PBE0@PBE predicts that Cd2ZnSe3 in P3m1 has a calculated bandgap energy of 2.09 eV. Experiment gives Cd2ZnSe3 (alloy, P63mc) a band gap of 1.99 eV (295 K, photoluminescence).
PBEsol gives SnGe3Si2N8 in Imm2 an average electron effective mass of 0.25 mₑ.
MACE-MPA-0 (machine-learned potential) predicts that rhombohedral Bi has an average volume per atom of 37.0 A^3/atom. In experiments on Bi (R-3m), the volume is 35.07 Å³/atom (78 K, diffraction).
PBE gives YIn2GaN4 in Cm a lowest zone-center optical phonon frequency (negative if imaginary) of 85.92 cm⁻¹.
AM05 predicts that TaNbN2 in Imm2 (constrained to the TaWN2 lattice) has an electronic density of states near the Fermi level (within about 0.2 eV) of 0.077 states/eV per atom.
rVV10 predicts that ThCo2Sn2 in P4/nmm (ferromagnetic order) has an electronic density of states near the Fermi level (within about 0.2 eV) of 0.889 states/eV per atom, a spin polarization near E_F of 3.71 % and a highest spin moment of any atom of 0.660 Bohr magnetons.
PBE gives GaAlNP in R3m (remark: without LO-TO splitting) a highest optical phonon frequency at Γ of 612 cm⁻¹.
PBE predicts that TiSiO4 in Cmmm (+0.5% isotropic strain within the (010) plane) has a hole conductivity effective mass (directional harmonic mean) of 1.902 mₑ, a strain energy of 1.060 meV per atom and an average in-plane stress (tensile positive) of 3.550 GPa.